Calculated properties

1. orthorhombic ordered In1.5Al0.5O3 (space group Cmc2_1): M06-SX calculated direct gap E_g,dir 2.851 eV
2. Pb2MgCdSn2Se6 (space group C2): r2SCAN calculated direct gap E_g,dir 0.690 eV
3. monoclinic HfZrSeO5 (space group Pm): r2SCAN50 calculated direct gap E_g,dir 4.595 eV
4. Sr2Zr3O8 (space group C2/m), at 4 GPa: HSE06 calculated direct gap E_g,dir 5.790 eV, reciprocal of the direction-averaged inverse hole effective mass 2.032 m₀
5. CsRbK2Sr4Bi4 (space group I4mm), +0.8% biaxial strain in the (001) plane: PBEsol calculated direct gap E_g,dir 0.699 eV
6. delta-GaSe (space group P6_3mc), applied [1-100]–[11-20] shear of +4.5%: HSE06+D3(BJ) calculated direct gap E_g,dir 1.828 eV [experiment: GaSe (P63mc): band gap 3.0 eV (film, 2 layers, 77 K, scanning tunnelling spectroscopy)]
7. monoclinic Ga2Si2O7 (space group C2/m), under uniaxial strain of -2.4% in the [001] direction: RS-DDH calculated direct gap E_g,dir 6.768 eV
8. hexagonal KBeP (space group P6_3/mmc): PBEsol calculated direct gap E_g,dir 1.216 eV
9. USbAsO6, sheet, +2% biaxial strain in its plane: HISS calculated direct gap E_g,dir 4.599 eV
10. trigonal CdZn2Te3 (space group P3m1): HSE06 calculated direct gap E_g,dir 1.676 eV
11. Bi2Ge3O9 (space group P63/m), +0.5% biaxial strain in the (0001) plane: PBEsol calculated direct gap E_g,dir 2.948 eV
12. tetragonal Rb2ZnCl2Br2 (space group I4/mmm): HSE06 calculated direct gap E_g,dir 4.385 eV
13. In2Hf2O7 (space group C2/m): evGW0@PBEsol calculated direct gap E_g,dir 4.446 eV
14. orthorhombic MnO3Cl (space group Cmc2_1), pressure: 6 GPa: mBJ calculated direct gap E_g,dir 2.104 eV
15. trigonal Cd3Zn3S2Te4 (space group P3m1): r2SCANh calculated direct gap E_g,dir 0.945 eV
16. trigonal Hg2Cd4S3Se3 (space group P3m1), pressure: 1 GPa: PBEsol (remark: doubtful: the gap is so narrow that the bands may be crossed or inverted) calculated direct gap E_g,dir 0.071 eV
17. monoclinic POF (space group P2_1): HSE06+D3 calculated direct gap E_g,dir 5.609 eV
18. triclinic Sc2Si4O11 (space group P-1), pressure: 3 GPa: evGW0@r2SCAN calculated direct gap E_g,dir 7.598 eV
19. Sc2SeTe2 (space group R-3m), +2.4% biaxial strain in the (0001) plane: v2-sregTM calculated direct gap E_g,dir 1.140 eV
20. rhombohedral BaGa2HfO6 (space group R-3): HSE06 calculated direct gap E_g,dir 5.252 eV, reciprocal of the direction-averaged inverse hole effective mass 1.713 m₀
21. C12H4F4Cl2O2 (space group P-1), at 1 GPa: rVV10 calculated direct gap E_g,dir 1.200 eV
22. CS2 (space group P42/mnm), at 6 GPa: HISS calculated direct gap E_g,dir 3.312 eV
23. monoclinic GaAl4BP6 (space group Cm), under uniaxial strain of +3% in the [010] direction, other dimensions fixed: r2SCAN calculated direct gap E_g,dir 1.348 eV
24. tetragonal LiCu2AgZrSe4 (space group P-42m), applied [001]–[100] shear of +4.5%: DD-RSH-CAM calculated direct gap E_g,dir 3.273 eV
25. tetragonal Cu6TaVTe8 (space group P-4m2), (110) in-plane biaxial strain of +3%: r2SCAN calculated direct gap E_g,dir 0.975 eV
26. CdAl2SnO6 (space group P-3m1), -1% biaxial strain in the (0001) plane: HSE06 calculated direct gap E_g,dir 0.515 eV
27. tetragonal Ba2ZrGeO6 (space group P4/mmm): HSE12s calculated direct gap E_g,dir 5.394 eV, median optical excitation energy 11.33 eV
28. W2S3Se (space group R3m): HSE06+D3(BJ) calculated direct gap E_g,dir 2.148 eV
29. orthorhombic CH4P2S (space group P2_12_12), pressure: 0.5 GPa: HSE06+D3 calculated direct gap E_g,dir 2.463 eV
30. trigonal InGeP (space group P3m1), using the AlGeP cell parameters: HSE06 calculated direct gap E_g,dir 1.402 eV, median optical excitation energy 5.099 eV
31. orthorhombic SrCaPb (space group Pnma): r2SCANh calculated direct gap E_g,dir 0.932 eV
32. monoclinic Na2BaSrB2O6 (space group Cm), (100) in-plane biaxial strain of +2%: HSE06 calculated direct gap E_g,dir 5.290 eV, energy relative to the unstrained structure 4.075 meV per atom, half-trace of the in-plane stress tensor (compression negative) 2.535 GPa